Simulation summary

Experiment gives UCo2Ge2 (HT modification, P4/nmm) a band gap of 0 eV (a metal, no gap). DFT-HSE06 predicts that UCo2Ge2 (space group P4/mmm) has a theoretical bandgap energy of 0.0 eV.
As measured, Co2FeGa (Fm-3m) has a saturation moment per atom of 1.29 μB. DFT-PBEsol predicts that Co2FeGa (space group Fm-3m, #225) has a magnetic moment of 1.2 μB per atom.
DFT-r2SCAN predicts that Ag4TeS5 (space group I4/m, #87) (at a pressure of 2.5 GPa) has a dilatation ΔV/V of -3.122 %.
DFT-HSE06 gives CsRbK2Ca4Bi4 (space group I4mm, #107) (constrained to the CsRbK2Ca4Sb4 lattice) a mean nearest-neighbour distance of 3.354 Å and an avg. NN distance at the Bi site (4 neighbors) of 3.208 Å.
DFT-r2SCAN gives In3AsSb2 (space group P-3m1) (P-3m1 order with 33% unlike pairs) an electronic DOS in a window of about ±0.4 eV centered on the Fermi energy of 0.507 states/eV per atom.
DFT-HSE06 gives Ba2Ag3Se2Te2 (space group I4/mmm, #139) an electronic DOS in a window of about ±0.2 eV centered on the Fermi energy of 0.100 states/eV per atom.
DFT-PBEsol predicts that SrMg2Sb2O8 (space group R-3, #148) has a V/N of 13 Å³ per atom.
DFT-HSE06 predicts that CaTiF6 (space group R-3m) has a formation energy per atom of -3.7 eV per atom.
DFT-HSE06 predicts that RbMgP (space group P4/nmm, #129) has a formation energy per atom of -0.7 eV per atom.
GW (G0W0 from HSE06) gives Cs2BaPb2Te4 (space group C2/m, #12) a theoretical smallest valence-to-conduction band gap at the same k-point of 1.703 eV.
PBEsol+DMFT predicts that HfRu2Cu (space group P4/mmm) has a theoretical bandgap energy of 0.0 eV.
DFT-PBEsol predicts that Hf5Zn3 (space group P4/mmm, #123) ((001) plane strained biaxially by -1%) has an electronic DOS in a window of about ±0.2 eV centered on the Fermi energy of 0.639 states/eV per atom and a half-trace of the in-plane stress tensor (compression negative) of -0.739 GPa.
r2SCAN+rVV10 gives BaCaHf2O6 (space group Fm-3m, #225) (constrained to the BaSrHf2O6 lattice) an electron band mass of 0.50 m0.
GAM predicts that NiPdIn2 (space group Pmm2, #25) ((001) plane strained biaxially by +0.5%) has an electronic DOS in a window of about ±0.4 eV centered on the Fermi energy of 0.447 states/eV per atom, a strain energy per atom of 0.481 meV per atom and a half-trace of the in-plane stress tensor (compression negative) of 1.047 GPa.
When WO3 (P21/c) is measured, the smallest direct gap is 3.5 eV (direct optical gap, photoelectrochemical). DFT-HSE06 gives WO3 (space group P4/nmm) a theoretical smallest valence-to-conduction band gap at the same k-point of 1.730 eV.
PBEsol+DMFT predicts that MnNi6Zn (space group P-6m2) (-2.4% uniaxial strain along [1-100]) has a largest persistent d-electron local moment in the paramagnet of 3.430 Bohr magnetons and a largest instantaneous d-shell magnetic moment of 3.612 Bohr magnetons.
DFT (LDA) gives RbCuF6 (space group R-3, #148) an elastic stiffness coefficient c11 of 58.94 GPa, an elastic stiffness coefficient c12 of 42.42 GPa, an elastic stiffness coefficient c13 of 18.73 GPa, an elastic stiffness coefficient c33 of 90.16 GPa and an elastic stiffness coefficient c44 of -5.49 GPa.
In the lab, La2GeI2 (R-3m) at ambient pressure shows a volume of 37.51 Å³/atom (diffraction). PET-OMat-S+D3(BJ) (machine-learned potential) gives La2GeI2 (space group R-3m, #166) (at a pressure of 8 GPa) a V/N of 30 Å³ per atom.
r2SCAN+D3(BJ)-ATM predicts that Lu2ScAlO6 (space group C2/m, #12) has an electron band mass of 0.62 m0.
B1WC gives LiZn2GaS4 (space group I-42m, #121) a theoretical bandgap energy of 3.5 eV.
rSCAN predicts that Fe2Pt6CuAg (space group Cm, #8) has a magnetic moment of 0.8 μB per atom.
DFT-PBEsol predicts that CrHf2NbN4 (space group I-4m2, #119) has a V/N of 11 Å³ per atom.
DFT-PBEsol predicts that Ti6AlPb (space group P-6m2, #187) has a formation energy per atom of -0.2 eV per atom.
DFT-HSE06 gives epsilon-dititanium nitride ((100) plane strained biaxially by +2.4%) a theoretical bandgap energy of 0.0 eV.
DFT-PBEsol predicts that Hg3STe2 (space group P1, #1) (remark: doubtful: a label or description may not fit the structure that was computed) has an energy relative to the C2 ordering with 38% unlike pairs of 0.252 meV per atom.
DFT-PBEsol gives Cu5AuAg2In6Sn2 (space group Fmm2, #42) ((010) plane strained biaxially by +2.4%) a V/N of 19 Å³ per atom.
MACE-MPA-0 (machine-learned potential) gives TiV2Mo (space group Immm) a V/N of 15 Å³ per atom.
r2SCAN+SOC gives SrCaPd2Cd4Si2 (space group C2) (remark: doubtful: it includes the strain energy of another functional's geometry) a formation energy per atom of -0.4 eV per atom.
DFT-r2SCAN predicts that HfTaWN3 (space group P3m1, #156) has an electronic DOS in a window of about ±0.2 eV centered on the Fermi energy of 0.381 states/eV per atom.
MACE-MPA-0 (machine-learned potential) predicts that LaLuCu2O6 (space group R32, #155) (at a pressure of 8 GPa) has a V/N of 11 Å³ per atom.
SevenNet-0 (machine-learned potential) gives NiInSn (space group R3m, #160) (remark: without LO-TO splitting) a highest optical phonon frequency at Γ of 174 cm-1.
DFT-PBEsol gives CsRbZnFeH6 (space group P3m1, #156) a V/N of 14 Å³ per atom.